* inverse perovskite SnSr₃O, Sr-site Lu (Lu_Sr), site fraction 1/24: DFT (LDA) calculated energy of the lowest unoccupied state relative to the highest occupied state 0.000 eV
* CsRbHg3Sn2S8 (P1): MACE-MPA-0 (machine-learned potential) (remark: doubtful: it relaxed to a cell whose proportions differ from the given one's by over 8%) Debye temperature derived from elastic moduli 97.83 K
* tetragonal LaVO4 (I41/amd), Bi substituting for V, 1 in 6: DD-r2SCANH calculated largest gap near E_F 4.374 eV, calculated energy of the lowest unoccupied state relative to the highest occupied state 4.374 eV; vs experimental value: LaVO4 (P21/c): optical gap = 3.4 eV (roughly, from a Tauc plot that assumes an indirect gap, at room temperature, by diffuse reflectance, on a polycrystal)
* MoRu6Al5 (Immm), (001) surface, 12.7 Å film: DFT-HSE06 (remark: doubtful: it includes the strain energy of another functional's geometry) surface formation energy 2.5 J m-2
* Ga₄PtRh₃Sr₂ (P-4m2, No. 115): rev-vdW-DF2 DOS within ~0.4 eV of E_F 0.415 states/eV per atom
* Ag3TeSe2SF (Cm): DFT-HSE06 atomic volume 26 Å^3/atom
* Pb₂RuNaO₆ (P2₁/c, No. 14), (001) face, d_slab = 16.1 Å: DFT-PBEsol calculated electronic band gap 0.0 eV
* RhNaSe₂ (R3m, No. 160): DFT (LDA) formation energy -0.7 eV per atom
* B2 iron monosilicide, Si-site Zn (Zn_Si), site fraction 1/16: DFT (LDA) (remark: doubtful: it includes the strain energy of another functional's geometry) ΔE_sub 0.8 eV
* GeP (germanium monophosphide) (P-3m1, No. 164), atomically thin sheet, 4 monolayers: rev-vdW-DF2 cleavage energy E_cl 0.4 J m-2
* NiCoRuV (Pmmm, No. 47), neutral Ni vacancy (Vac_Ni), 32-atom supercell, referenced to the pure elements: DFT-r2SCAN (remark: doubtful) formation energy E_f 2.3 eV
* Mg₄Ba₄As₃PO₂ (Amm2, No. 38): DFT-r2SCAN formation energy -1.6 eV per atom
* PdMnTe₂ (R3m, No. 160), atomically thin sheet, 2 monolayers: rVV10 DOS within ~0.2 eV of E_F 0.492 states/eV per atom, near-E_F spin polarization 34.76 %, maximum site-projected spin moment 3.730 Bohr magnetons
* Ga₂Cu₂ScY (P-3m1, No. 164), Sc-site Ti (Ti_Sc), site fraction 1/6: DFT-PBEsol ΔE_sub 0.6 eV
* TaTi₃N (Pm-3m, No. 221): r2SCAN+SOC DOS within ~0.4 eV of E_F 0.587 states/eV per atom
* Ni₃Pt₂Fe₃Mn₂ (P4mm, No. 99), (110) face, d_slab = 3.7 Å: HSEsol (remark: not the ground state) calculated electronic band gap 0.0 eV
* Ba2Mn2Al5In (I4/mmm): DFT-r2SCAN Debye temperature derived from elastic moduli 370.7 K
* ZnPS₃, atomically thin sheet: DFT (LDA) IP 6.5 eV
* CaPuO4 (R-3m), (11-20) surface, 5.8 Å film: DFT-HSE06 (remark: doubtful) calculated electronic band gap 0.8 eV
* Pt₃IrBa₂Ge₄ (P-4m2, No. 115), neutral interstitial Ba (Baᵢ), 30-atom simulation cell: DFT-PBEsol DOS within ~0.4 eV of E_F 0.450 states/eV per atom
* ordered In₀.₇₅Ga₀.₂₅As₀.₈₇₅Sb₀.₁₂₅ (Cm, No. 8), neutral Sb antisite on the In site (Sb_In) (site 3 of 6), 48-atom simulation cell: DFT-r2SCAN mean radial displacement of the defect's first coordination shell (positive outward) 0.121 Å, largest displacement magnitude among host-lattice atoms 0.188 Å
* CdTe (cadmium(II) telluride) (Pbca, No. 61), (010) face, d_slab = 18.4 Å: HLE17 calculated min. direct gap 1.805 eV; vs experimental value: bulk CdTe (zinc blende, F-43m): band gap = 1.47 eV (298 K)
* SrBiAs (Cmcm), (001) surface, 6.5 Å film: optB88-vdW (remark: doubtful: it includes the strain energy of another functional's geometry) surface formation energy 0.6 J m-2
* BiInS₂ (P2₁/m, No. 11), (100) face, d_slab = 12.5 Å: SG4 (remark: doubtful) E_vac − E_F 4.4 eV
* ScBa₂O₄ (I4/mmm, No. 139), (100) face, d_slab = 10.3 Å: DFT-r2SCAN surface formation energy 0.9 J m-2
* VTaHfSi₆ (P2, No. 3), Ta-site Sc (Sc_Ta), site fraction 1/4: DFT-HSE06 DOS within ~0.4 eV of E_F 0.242 states/eV per atom
* Ag2Cu5Al5 (P3m1), neutral Ag vacancy (next to 9 Ag and 3 Al), 48-atom cell, from the pure elements: OFR2 (remark: doubtful: it includes the strain energy of another functional's geometry) formation energy E_f 0.4 eV
* SnRh₂Sc (P4/mmm, No. 123): DFT-HSE06 atomic volume 16 Å^3/atom
* HfFr₄Te₄ (I-42m, No. 121), (110) face, d_slab = 10.9 Å: PET-MAD-S 1.6+D3(BJ) (machine-learned potential) surface formation energy 0.3 J m-2
* Sr3HfV2O9 (P-3m1): DFT-HSE06 DOS within ~0.4 eV of E_F 0.001 states/eV per atom, maximum site-projected spin moment 0.842 Bohr magnetons
* InCe₂, film, in (11-20) orientation,, ~8 Å thick, outermost Ce replaced by La: DFT-PBEsol DOS within ~0.2 eV of E_F 2.640 states/eV per atom, near-E_F spin polarization 32.20 %, maximum site-projected spin moment 0.757 Bohr magnetons
* CuCo₆ (C2/m, No. 12), (001) face, d_slab = 14.7 Å: DFT-PBEsol surface formation energy 3.0 J m-2